Computed values

Formula  Space group  Case  Method  Remark  Result  expt.
ordered ScIn₀.₅Ga₀.₅O₃(101̄0) surface  P3̄m1  5.8 Å film  MACE-MPA-0 (machine-learned potential)  -  surface energy γ 0.90 J/m2  -
Nb6PtAu  Pm-3  -  GGA-PBE  -  formation energy -0.27 eV atom⁻¹  -
alpha-Bi₂Pd(010) surface  -  6.5 Å film  GGA-PBE  -  D(E) averaged from about 0.2 eV below to about 0.2 eV above EF 0.515 states/eV per atom  -
tetragonal rutile stannic oxide(001) surface  -  8.0 Å film  GGA-PBEsol  -  conduction band minimum below the vacuum level 5.90 eV  SnO2 (P42/mnm): electron affinity 4.8 eV
intermetallic Ni₃Sn₄(001) surface  C2/m  5.1 Å film  MACE-MPA-0 (machine-learned potential)  -  surface energy γ 0.80 J/m2  -
In₄B₂P₃As₃  Cm  -  PET-MAD-S 1.6 (machine-learned potential)  -  VRH shear modulus G 41.30 GPa; polycrystalline Young's modulus (Hill) 105.1 GPa; highest zone-center phonon frequency of the computed cell 665.5 cm-1; isotropic Poisson ratio (VRH) 0.273; Vickers hardness (empirical model) 6.236 GPa; longitudinal sound velocity vl (polycrystalline) 5.051 km/s  -
3C-carborundum  F4̄3m  neutral antisite C on the Si sublattice, 54-atom cell, C-rich  DFT-LDA  doubtful: it includes the strain energy of another functional's geometry  E_f 3.45 eV  -
intermetallic ThRhAl  P6̄2m  Al-site Zn, 16.7% Zn  r2SCAN meta-GGA  -  D(E) averaged from about 0.4 eV below to about 0.4 eV above EF 0.644 states/eV per atom  -
CoNiGeSi(010) surface  Pmn2₁  5.3 Å film  GGA-PBEsol  -  work function Φ 4.81 eV  -
titanium indium nitride Ti₂InN₃  P3̄m1  (101̄0) face, 5.3 Å film  GGA-PBEsol  -  conduction band minimum below the vacuum level 4.69 eV  -
PdPt₂SeS₅  -  2D slab  GGA-PBE  doubtful: it includes the strain energy of another functional's geometry  ΔE_mix vs. isostructural 2D Pt₃SeS₅ and 2D Pd₃SeS₅ 0.003 meV per atom  -
Fe4Te7S  R3  -  GGA-PBE  -  formation energy -0.14 eV atom⁻¹  -
lanthanum titanium germanide LaTiGe₂  Cmcm  (001) face, 4.1 Å film  GGA-PBEsol  -  mean nearest-neighbor separation 2.677 angstrom; slab thickness d between the centres of the outermost atoms 2.298 angstrom; shortest interatomic distance 2.537 angstrom  -
Mg₃SSeTe(112̄0) surface  P3m1  8.5 Å film  HSE06@PBE  -  ionization potential (IP) 6.22 eV  -
YB₁₂ (yttrium dodecaboride)  Fm3̄m  (001) face, 11.2 Å film  DFT-LDA  -  D(E) averaged from about 0.2 eV below to about 0.2 eV above EF 0.173 states/eV per atom  -
tetragonal germanium oxide  -  Ge-site Bi, 1 in 8  HSE06 hybrid DFT  doubtful  theoretical largest spacing between adjacent energy levels near the Fermi level 1.349 eV; M_tot per cell 0.000 μB; highest spin moment of any atom 0.000 μB  undoped GeO2 (rutile, P42/mnm): band gap 4.68 eV (10 K, optical absorption)
ordered Sn₀.₃₇₅Ge₀.₆₂₅  P3m1  neutral Sn vacancy (site 3 of 3), 32-atom cell, Sn-rich  PET-MAD-S 1.6+D3(BJ) (machine-learned potential)  -  E_f 2.46 eV  -
ordered Hf₀.₅Ti₀.₅Si  Pmc2₁  -  GGA-PBE  -  a-axis length 3.719 angstrom; b-axis lattice constant 5.142 angstrom; c-axis length 6.749 angstrom; crystal density 7.270 g cm⁻³; mean nearest-neighbor separation 2.538 angstrom; shortest interatomic distance 2.433 angstrom  -
intermetallic RuIrNiCu(110) surface  Pmm2  6.5 Å film  GGA-PBE  -  D(E) averaged from about 0.2 eV below to about 0.2 eV above EF 1.246 states/eV per atom  -
Ru2Al3  I4/mmm  (001) surface, 21.5 Å film  PET-OMat-S (machine-learned potential)  -  surface energy γ 1.16 J/m2  -
intermetallic NbW(010) surface  Cmmm  11.2 Å film  GGA-PBE  -  theoretical band-gap energy 0.00 eV  -
MoReS₃Se  P3m1  -  PBE+D3(BJ)  -  a-axis length 3.135 angstrom; c-axis length 12.35 angstrom  -
Zr2S3Se  P3m1  As substituting for S (site 2 of 3), 1 in 12  PBE+D2  doubtful: it includes the strain energy of another functional's geometry  substitution energy 2.25 eV  -
TiTaSi4  F222  In substituting for Si (10-fold site), 1 in 24  optB88-vdW  doubtful: it includes the strain energy of another functional's geometry  substitution energy 1.51 eV  -
yttrium gallium aluminum oxide YGaAl₂O₆  R32  -  GGA-PBEsol  -  volume 9.7 Å^3/atom  -
Li3Ga2AlO6  C2/m  (100) surface, 8.6 Å film  DFT-LDA  -  mean nearest-neighbor separation 1.893 angstrom; slab thickness d between the centres of the outermost atoms 7.133 angstrom; shortest interatomic distance 1.746 angstrom  -
intermetallic Fe₅CoPt₂Ni₂  Pmm2  -  r2SCAN meta-GGA  -  D(E) averaged from about 0.4 eV below to about 0.4 eV above EF 0.697 states/eV per atom; spin polarization ratio near the Fermi energy -59.46 %; highest spin moment of any atom 3.120 μB  -
magnesium titanium oxide MgTi₂O₄  I4₁/amd  neutral Ti vacancy, 28-atom cell  r2SCAN meta-GGA  -  mean outward displacement of first-shell atoms from the defect site 0.161 angstrom; maximum host-atom displacement 0.230 angstrom  -
Sc2AlN3  I4/mmm  -  MACE-MPA-0 (machine-learned potential)  -  bulk modulus 205 GPa  -
In₃GaSbBi₃  Pmm2  -  DFT-LDA  -  D(E) averaged from about 0.4 eV below to about 0.4 eV above EF 0.388 states/eV per atom  -
beta-YDS(110) surface  C2/m  16.1 Å film  GGA-PBEsol  -  mean nearest-neighbor separation 1.742 angstrom; slab thickness d between the centres of the outermost atoms 15.03 angstrom; shortest interatomic distance 1.622 angstrom  -
ordered In₀.₂₅Al₀.₇₅Sb₀.₅As₀.₅  C2  Sb-site S, 1 in 8  GGA-PBEsol  -  a-axis length 13.19 angstrom; b-axis lattice constant 6.005 angstrom; c-axis length 6.004 angstrom; average distance from the dopant site to its 4 nearest neighbors 2.525 angstrom; change in cell volume per atom -1.665 %  -